CCSD(T)//ωB97X-D3(BJ) run on dissociative (e,2e) reaction of gas-phase AlH3(NH3) leading to neutral AlH2(NH3) and the H⁺ ion (remark: not checked against measurements) finished: thermochemical threshold Eth(0 K) = 17.34 eV
PBE0-D3(BJ) run on gas-phase reaction Ta(NtBu)(NEt2)3 + H2O → Ta(NtBu)(NEt2)2(OH) + HNEt2 (remark: not checked against measurements) finished: 298 K reaction enthalpy = -47.3 kJ/mol, ΔS of reaction at T = 298 K and p = 1 bar = 47 J/(mol K)
r2SCAN meta-GGA run on non-crystalline InGaZnO4 formed by cooling at 270 kelvin per picosecond, In atom (bonded to 5 O; 2.70 Å from the defect) at interstitial H (charge +1; as a hydroxyl; nearest metals Zn at 2.6 Å, Ga at 2.7 Å, In at 2.7 Å, Zn at 2.7 Å and Zn at 2.8 Å) (remark: such values missed their lab check, which had only other elements; a learned potential made the glass) finished: nuclear quadrupole interaction constant C_Q(¹¹⁵In) = -316 MHz, electric-field-gradient (EFG) asymmetry η = 0.12
r2SCAN meta-GGA run on hexagonal HfIr3B4 (P63/m) finished: a = 7.577 Å, c = 3.510 Å; vs experiment: a = 7.548, c = 3.487 Å